Crystal, Space group, Case, Theory, Remark, Result, experimental value
Y₃Co₇Pt₂, R3̄m, -, DFT-HSE06, -, D(E) averaged from about 0.4 eV below to about 0.4 eV above EF 0.347 states/eV per atom; spin polarisation near the Fermi level 3.83 %; maximum spin magnetic moment on a single atom 2.104 Bohr magnetons, -
Zr3Pd3Al2Ga, Ama2, -, DFT-PBEsol, -, formation energy -0.78 eV/atom, -
BaAuSn, P6̄m2, -, SG4, -, D(E) averaged from about 0.2 eV below to about 0.2 eV above EF 0.458 states/eV per atom; mean carrier speed at the Fermi energy 5.061 10⁵ m/s, -
xenon, Fm3̄m, -, HSE06+D3, -, volume per atom 72.3 Å3/atom, -
pentlandite-type Co₉Se₈, -, -, DFT-PBEsol, -, volume per atom 15.4 Å3/atom, -
Hg₂MnPN₄, Fmm2, -, DFT-HSE06, -, volume per atom 12.8 Å3/atom, -
Sc₃Rh₂Pt, P4/mmm, -3% (001) biaxial strain, r2SCAN+SOC, "doubtful: the k-mesh, or the interpolation on it, may be too coarse", D(E) averaged from about 0.2 eV below to about 0.2 eV above EF 0.380 states/eV per atom; strain energy 22.22 meV per atom; average in-plane stress (tensile positive) -5.133 GPa, -
C₄Cl₃CoO₄Ge, R3, -, r2SCAN+D3(BJ), -, lowest zone-center optical phonon frequency (negative if imaginary) 55.35 cm^-1, -
Sn₃As₄, P4̄3m, at a pressure of 1 GPa, DFT (LDA), -, electron band mass 0.24 m_0, -
Ta₅Mn₄Co, P4/mmm, at a pressure of 16 GPa, DFT-PBEsol, -, volume per atom 13.1 Å3/atom, -
Ta₅VPtSb, Pmm2, -, DFT-HSE06, -, formation energy -0.33 eV/atom, -
Ca₃IrO₆, Fm3̄m, -, DFT-PBEsol, -, D(E) averaged from about 0.2 eV below to about 0.2 eV above EF 0.564 states/eV per atom; spin polarisation near the Fermi level 4.12 %; maximum spin magnetic moment on a single atom 0.674 Bohr magnetons, -
C6H11NSe5, P1, at 4 GPa, r2SCAN+D3(BJ)-ATM, -, calculated band gap 1.40 eV, -
MnFe₂In₃, Cmmm, -, DFT-PBEsol, -, D(E) averaged from about 0.2 eV below to about 0.2 eV above EF 0.969 states/eV per atom; spin polarisation near the Fermi level -53.19 %; maximum spin magnetic moment on a single atom 2.982 Bohr magnetons, -
Cr₅Cu, P4/mmm, -, DFT-PBEsol, -, D(E) averaged from about 0.2 eV below to about 0.2 eV above EF 0.961 states/eV per atom; G_VRH 94.70 GPa; modulus of elasticity (Hill average) 252.4 GPa; single-crystal elastic constant C11 401.0 GPa; single-crystal elastic constant C12 169.1 GPa; single-crystal elastic constant C13 208.5 GPa, -
C₁₀H₂₀MgO₁₂, P1̄, at a pressure of 0.5 GPa, rVV10, -, volume per atom 8.3 Å3/atom, "C10H20MgO12 (P-1) at ambient pressure: volume 8.84 Å³/atom (296 K, diffraction)"
Ti₂Si₂MoC₅, P3m1, "P3m1 chemical order, 12% hetero-pairs", DFT (LDA), -, D(E) averaged from about 0.4 eV below to about 0.4 eV above EF 0.337 states/eV per atom, -
Ti₂PtAl₃, P6₃/mmc, +3% (0001) biaxial strain, DFT-HSE06, -, D(E) averaged from about 0.4 eV below to about 0.4 eV above EF 0.311 states/eV per atom; spin polarisation near the Fermi level -10.43 %; maximum spin magnetic moment on a single atom 1.074 Bohr magnetons, -
ordered Al₀.₇₅Ga₀.₂₅N, Pm3̄m, -, DFT-HSE06, -, calculated direct band gap 3.517 eV; median optical excitation energy 10.71 eV, "Al0.75Ga0.25N (alloy, wurtzite, P63mc): band gap 5.25 eV (film, 300 K, deep-UV photoluminescence)"
stannite-type Cu₂CdSnTe₄, -, -, DFT-r2SCAN, -, volume per atom 30.3 Å3/atom, -
NaInO2, R-3m, -0.8% uniaxial strain along [1-100], PBEsol+D3, -, strain energy 0.493 meV per atom; longitudinal stress in uniaxial tension (+) or compression (−) -1.591 GPa, -
ScIrCoGe, F-43m, on the lattice of ScIrCoSn, DFT-r2SCAN, -, average distance from each atom to its closest neighbor 2.754 angstrom; Ge-site bond length averaged over the 8 nearest neighbours 2.754 angstrom, -
Mo₃TaS₇Te, Pm, -, r2SCAN+D3(BJ), -, Ta-site bond length averaged over the 6 nearest neighbours 2.443 angstrom, -
YZnPb, P63/mmc, -, DFT-HSE06, doubtful: it includes the strain energy of another functional's geometry, formation energy -0.55 eV/atom, -
Rb₃ClBr₂, P3̄m1, -, DFT-HSE06, -, calculated direct band gap 5.482 eV; G_VRH 7.07 GPa; modulus of elasticity (Hill average) 18.02 GPa; single-crystal elastic constant C11 22.15 GPa; single-crystal elastic constant C12 7.54 GPa; single-crystal elastic constant C13 10.22 GPa, -
ordered In₀.₅Ga₀.₅As₀.₂₅Sb₀.₇₅, R3̄m, -, DFT-PBEsol, -, G_VRH 22.82 GPa; modulus of elasticity (Hill average) 61.04 GPa; single-crystal elastic constant C11 92.87 GPa; single-crystal elastic constant C12 39.11 GPa; single-crystal elastic constant C13 54.91 GPa; single-crystal elastic constant C33 79.81 GPa, -
double perovskite Ba₂LuRuO₆, -, -, DFT-HSE06, -, maximum spin magnetic moment on a single atom 2.141 Bohr magnetons, "ordered moment 2.43 μB (powder, for Ru, 5 K, elastic neutron scattering)"
In₃GaAl₂As₅P, Cm, -, DFT-PBEsol, -, formation energy -0.29 eV/atom, -
ordered Ge₅Sn₁.₅Si₀.₅C, Cm, uniaxial [010] strain of +3.6%, DFT-r2SCAN, -, volume per atom 21.9 Å3/atom, -
Ru3Ni3Ge2Si2, Cm, on the lattice of Co3Ni3Ge2Si2, DFT-PBEsol, -, D(E) averaged from about 0.2 eV below to about 0.2 eV above EF 0.607 states/eV per atom, -
Pd₆SbTe₂, I4mm, at a pressure of 10 GPa, r2SCAN+rVV10, -, calculated band gap 0.00 eV, -
manganese disilicide, P4/mmm, -, DFT-r2SCAN, -, compression modulus 185 GPa, -